First-principles data

HSEsol run on V4CrMn in P4/mmm finished: density of states within about 0.2 eV of the Fermi level = 0.534 states/eV per atom
HSE06 run on zinc-blende CdTe in F-43m finished: computed band gap = 1.52 eV; vs experimental value: band gap 1.45 eV (bulk)
HSEsol run on B1 LaS finished: density of states within about 0.4 eV of the Fermi level = 0.434 states/eV per atom, highest zone-centre vibration of the computed cell = 274.8 cm⁻¹
GFN1-xTB (tight binding) run on tetragonal Ag2HgI4 in P-42m, #111 finished: electron effective mass = 0.34 electron masses
PET-OMAD-S (machine-learned potential) run on monoclinic NbV2Ga3 in C2/m, #12 finished: volume = 14.4 Å³ per atom
LDA run on HgZnS2 in Pna21 finished: computed smallest direct gap = 0.491 eV
PBEsol+D3 run on tetragonal BSi2As in I-42d, #122 finished: lowest optical phonon at the zone centre (negative if imaginary) = 145.2 cm⁻¹
MACE-MPA-0 (machine-learned potential) run on tetragonal PtCu6Zn in P4/mmm, #123 finished: elastic constant C44 = 76.07 GPa, Poisson's ratio (Hill average) = 0.349, longitudinal speed of sound in a polycrystal = 4.392 km/s, transverse speed of sound in a polycrystal = 2.117 km/s, elastic Debye temperature = 303.1 K
DD-r²SCANH run on CdZn3Se4 in P-4m2, +0.75% biaxial strain in the (110) plane finished: computed smallest direct gap = 2.302 eV; vs experimental value: CdZn3Se4 (alloy, F-43m): band gap 2.46 eV (film, 15 K, photoluminescence)
r2SCAN run on hexagonal Ca3PdAl3Ge2 in P-62m, #189 finished: phonon-limited resistivity at 300 K = 34.2 μΩ cm
MACE-MPA-0 (machine-learned potential) run on tetragonal SrAuZn2Ga in I4mm, #107 finished: elastic constant C44 = 25.56 GPa, Poisson's ratio (Hill average) = 0.342, longitudinal speed of sound in a polycrystal = 3.228 km/s, transverse speed of sound in a polycrystal = 1.580 km/s, elastic Debye temperature = 189.7 K
PBEsol run on tetragonal BaHgBiH in P4/nmm, #129 finished: elastic constant C33 = 49.84 GPa, elastic constant C44 = 20.90 GPa, Poisson's ratio (Hill average) = 0.277, longitudinal speed of sound in a polycrystal = 2.659 km/s, transverse speed of sound in a polycrystal = 1.478 km/s, elastic Debye temperature = 168.2 K
PET-MAD-S 1.6 (machine-learned potential) run on hexagonal LaRh2Zn3 in P6/mmm, #191, ε_[1-100] = +2%, uniaxial finished: volume = 17.4 Å³ per atom
PET-OMat-S (machine-learned potential) run on Be2MgHgSe4 in I-4 finished: elastic constant C44 = 37.18 GPa, Poisson's ratio (Hill average) = 0.286, longitudinal speed of sound in a polycrystal = 4.258 km/s, transverse speed of sound in a polycrystal = 2.330 km/s, elastic Debye temperature = 274.9 K
DSH run on LaAlIn2O6 in R-3 finished: computed smallest direct gap = 5.583 eV
MACE-MPA-0 (machine-learned potential) run on Mo4SnPN2 in P-6m2 (remark: doubtful: it relaxed to a cell whose proportions differ from the given one's by over 8%) finished: shear modulus (Hill average) = 54.40 GPa, Young's modulus (Hill average) = 144.1 GPa, elastic constant C11 = 186.6 GPa, elastic constant C12 = 98.17 GPa, elastic constant C13 = 113.3 GPa, elastic constant C33 = 216.7 GPa
r2SCAN run on Zr4WCr in P4/mmm finished: magnetic moment = 0.43 μB per atom
r2SCAN run on Li3ClI2 in Imm2, -0.75% biaxial strain in the (001) plane finished: volume = 28.2 Å³ per atom
PBEsol run on rhombohedral BaCaS2 in R-3m, #166 finished: mean electronic relative permittivity = 5.220, long-wavelength refractive index (mean over directions) = 2.285, birefringence (extraordinary less ordinary index) = 0.021
r2SCAN run on trigonal InGa3PSb3 in P3m1, #156, +2% strain along the [0001] axis, no transverse cell relaxation finished: mean distance to the nearest neighbour = 2.595 Å, shortest distance from Ga to its first shell of neighbours = 2.408 Å, longest distance from Ga to its first shell of neighbours = 2.713 Å
r2SCAN run on cristobalite-type GeO2 in P41212, #92, -1.5% equibiaxial strain in (100), other strain components zero finished: energy relative to the unstrained cell = 1.177 meV/atom, mean in-plane stress, positive in tension = -0.880 GPa
LDA run on 2H-TaS2 in P63/mmc, #194, +3% strain along the [1-100] axis, no transverse cell relaxation finished: computed band gap = 0.00 eV
AM05 run on tetragonal SrMgO2 in P4/nmm, #129 (remark: doubtful) finished: hole mass (harmonic mean over directions) = 1.429 m_e
HSE06 run on rhombohedral Cd2Hg2SeTe3 in R3m, #160 (remark: doubtful: the gap is so narrow that the bands may be inverted) finished: electron effective mass = 0.03 electron masses